Calculated properties

Within AM05, MgMoN2 [P63/mmc] (at 6 GPa) is found to have a volume of 9.4 Å³ per atom. In the lab, MgMoN2 (P63/mmc) at ambient pressure shows a volume of 9.68 Å³/atom (298 K, diffraction).
CuAu-type IrNb (uniaxially strained by -1.5% along [100]) was studied in SCAN, where its calculated band gap equals 0.00 eV. In experiments on unstrained IrNb (phase not stated), the band gap is 0 eV (a metal, no gap).
GaIn6As7 [R3m, #160] was studied in PET-MAD-S 1.6 (machine-learned potential) (remark: without LO-TO splitting), where its highest zone-center phonon frequency equals 253 cm⁻¹.
Ru3V [Pm-3m, #221] was studied in PBEsol (remark: doubtful: the k-mesh, or the interpolation on it, may be too coarse; without LO-TO splitting), where its highest zone-center phonon frequency equals 204 cm⁻¹.
Within r2SCAN, Ti2N2O [Cmc2_1, #36] is found to have a volume of 16.4 Å³ per atom.
Within r2SCAN, FeCaSrBaO5 [Imm2, #44] (8 GPa) (remark: doubtful: the cell isn't fully relaxed) is found to have a density of states within about 0.2 eV of the Fermi level of 0.344 states/eV per atom, a spin polarisation near the Fermi level of 65.00 % and a largest spin moment on one atom of 3.283 μB.
Within AM05, Ni2B [I4/mcm] is found to have a density of states within about 0.2 eV of the Fermi level of 0.611 states/eV per atom.
Ta2Co3Cu [R-3m] (+2.25% shear strain between [0001] and [1-100]) was studied in HSE06, where its calculated band gap equals 0.00 eV.